Simulation summary

We ran r2SCAN meta-GGA on 3C-SiC [No. 216] and found that its density is 3.22 g/cm³, its energy above competing phases is -294 meV/atom and its cohesive energy is 6.44 eV/atom. As measured, it has a density of 3.21 g/cm³ (β (3C), 293 K) and a cohesive energy of 6.34 eV per atom (β (cubic)). When the (100) surface of Hf3ScC4 [No. 221] is calculated with GGA-PBEsol, the surface energy is 1.93 J/m2. When ZnGd2As2O [No. 166] is calculated with LAK, the energy of formation is -1.76 eV/atom. We ran r2SCAN meta-GGA on Ti5Ge2N8 [Cmmm] and found that its bulk modulus is 257 GPa. When Ta4Cu2O11 [No. 15] (temperature: 300) is calculated with r2SCAN+U, the mean lattice thermal conductivity with one isotope of each element at 300 K by the Boltzmann equation in r2SCAN+U is 2.30 W/(m K), the share of the heat-carrying phonons' scattering that is by four-phonon collisions at 300 K by the Boltzmann equation in r2SCAN+U is 13.6 % and the free path beyond which half of the heat is carried at 300 K by the Boltzmann equation in r2SCAN+U is 5.2 nm. We ran r2SCAN meta-GGA on the (10-11) surface of RuB [P63/mmc] and found that its surface energy is 2.33 J/m2. When LaP [No. 194] is calculated with HSEsol, the calculated band gap is 0.08 eV. We ran r2SCAN, from the optical spectrum on PtTe2 [No. 166] and found that its plasma energy of the free electrons is 2.58 eV. Experimentally, PtTe2 (P-3m1) has a plasma energy of 3.43 eV (in the basal plane, at 10 K, from infrared reflectivity, on a single crystal).